Simulation summary

Al₃PSb₂ [#119] ((110)-plane biaxial strain: +0.5%) was studied in PBEsol, where its volume equals 26.2 Å³/atom. Within PBEsol+U, Tl₂CdZnF₆ [#123] (at p = 6 GPa) is found to have a volume of 14.4 Å³/atom. Within PBEsol, ScMo₂Si₂ [#127] is found to have a volume of 15.0 Å³/atom. Within r²SCAN, Ba₃SrNb₂O₉ [#164] ((10-10)-plane biaxial strain: -4.5%) is found to have a volume of 14.9 Å³/atom. Experiment gives unstrained Ba3SrNb2O9 (P63/mmc) a volume of 16.33 Å³/atom (diffraction).